Computed values

Calculations on Ni3Cu7 in C2/m (+1% biaxial strain in the (010) plane) with BEEF-vdW yield a DOS within ~0.2 eV of EF of 0.569 states/eV per atom.
Calculations on TiSiO4 in I41/a (+4.5% uniaxial strain along [110]) with G0W0+BSE yield a binding energy Eb of the lowest-energy direct exciton of 0.648 eV, a photon energy of the first optically allowed exciton resonance of 3.307 eV and a n_BSE(589 nm) of 2.432.
Calculations on V3CoN2 in P63/mmc (on the lattice of V3ZnN2) with PBEsol yield a net spin moment of 0.2 μB/atom.
With MS-PBEl, we obtain for Hf3ZrS5Te3 in P3m1 (remark: doubtful: it includes the strain energy of another functional's geometry) a formation energy from the elements of -1.3 eV/atom.
With MVS, we obtain for Hf3In2 in R-3m (at 2 GPa) a DOS within ~0.2 eV of EF of 0.747 states/eV per atom.
With HSE06, we obtain for thortveitite (Sc2Si2O7) in C2/m (at 5 GPa) a distance from Si to its farthest first-shell neighbor of 1.624 Å and a relative volume change of -2.737 %.
With EV93, we obtain for In2Ga2SSe3 in Pm (-2.4% biaxial strain in the (001) plane) an average electron effective mass of 0.25 m0.
With SCAN, we obtain for Ti6Ge2Si in P-62m a DOS within ~0.2 eV of EF of 0.535 states/eV per atom.
With PBEsol, we obtain for Mn7NiN2 in P4/mmm (on the lattice of Mn7PdN2) (remark: doubtful) a net spin moment of 0.7 μB/atom.
Calculations on KMnF2Cl2 in P4/mmm with MACE-MPA-0 (machine-learned potential) yield a Hill-averaged shear modulus GH of 25.16 GPa, an E_Hill of 62.03 GPa, a stiffness matrix element C11 of 101.2 GPa, a stiffness matrix element C12 of 9.36 GPa, a stiffness matrix element C13 of 14.85 GPa and a stiffness matrix element C33 of 70.52 GPa.
With PBEsol, we obtain for PbCrF6 in Fm-3m a formation energy from the elements of -2.4 eV/atom.
Calculations on In2Al6Sb5As3 in P3m1 with HSE06 yield a calculated band gap Eg of 0.4 eV.
With PBEsol, we obtain for Be4CdTe5 in I-4m2 a polycrystalline transverse sound velocity of 2.412 km/s and an elastic-constant Debye temperature TD of 275.9 K.
With PET-OMat-S (machine-learned potential), we obtain for UPtGe in P-62m (remark: without LO-TO splitting) an ω_max(Γ) of 169 1/cm.
Calculations on C4H12F4O2Se2Sn2 in P-1 (+2.4% uniaxial strain along [100], other dimensions held) with rVV10 yield a hole conductivity effective mass (directional harmonic mean) of 2.600 m0, an E(ε) − E(0) of 0.408 meV per atom and a uniaxial stress (tension positive) of 0.439 GPa.
With PET-OMat-S (machine-learned potential), we obtain for alpha-Ti (+0.5% biaxial strain in the (11-20) plane) a volume of 17 A^3/atom. As measured, unstrained Ti (P63/mmc) has a volume of 17.66 Å³/atom (diffraction).
With HSE06, we obtain for LaTaO4 in Pbca (+2.4% biaxial strain in the (001) plane, other dimensions held) an average electron effective mass of 0.79 m0.
With r²SCAN+D3(BJ), we obtain for OsAs6O12 in R-3 a calculated density of 5.136 g cm⁻³, an average nearest-neighbor distance of 1.811 Å, a lattice parameter along the a axis of 10.14 Å, a cell length c of 9.066 Å and a mean distance d_avg of the 7 nearest atoms from the As site of 2.496 Å.
Calculations on AuAsSe in P21/m (at 3 GPa) with optB88-vdW yield a calculated band gap Eg of 0.0 eV.
Calculations on GeTe3 in P4/mmm with PBEsol (remark: doubtful) yield a DOS within ~0.2 eV of EF of 0.409 states/eV per atom and an average Fermi velocity of 10.73 10⁵ m/s.
Calculations on Pd8Si2Bi in C2/m with r²SCAN yield a lattice parameter along the a axis of 15.12 Å, a b lattice parameter of 3.836 Å, a cell length c of 6.382 Å, a calculated density of 10.74 g cm⁻³, an average nearest-neighbor distance of 2.459 Å and a conventional unit cell angle β of 111.2 °.
With HSE06, we obtain for chalcopyrite ZnSiAs2 (+3.6% uniaxial strain along [001], other dimensions held) a calculated band gap Eg of 1.8 eV. In experiments on unstrained ZnSiAs2 (I-42d), the band gap is 1.75 eV.
Calculations on ZrNb2WSe8 in Pmm2 with r²SCAN+rVV10 yield a volume of 23 A^3/atom.
Calculations on Cs4CdZnPb2 in C2/m with r²SCAN yield a formation energy from the elements of -0.3 eV/atom.